Simulation summary

formula  space group  expt.  theory  result
D022 Pd3V  I4/mmm  Pd3V (alloy, Fm-3m): bulk modulus 179.7 GPa (ultrasonic sound velocities at 10 MHz)  r2SCAN  log moment slope with log volume 2.39; hydrostatic bulk modulus 183 GPa
BiBa2TeO6  Fm-3m  -  r2SCAN  volume 16.3 Å³ per atom
InSc3O  Pm-3m  -  r2SCAN  interband ε2 (0.5 eV) 3.4; interband ε2 (0.75 eV) 16; interband ε2 (1 eV) 16; interband ε2 (1.25 eV) 12; interband ε2 (1.5 eV) 20; interband ε2 (2 eV) 16
ScWF6  R-3  -  r2SCAN+U  bulk over shear modulus 0.71; longitudinal sound speed 2.70 km/s; transverse sound speed 1.89 km/s; mean sound speed 2.05 km/s; Debye temperature 247 K; minimum lattice thermal conductivity 0.59 W/(m K)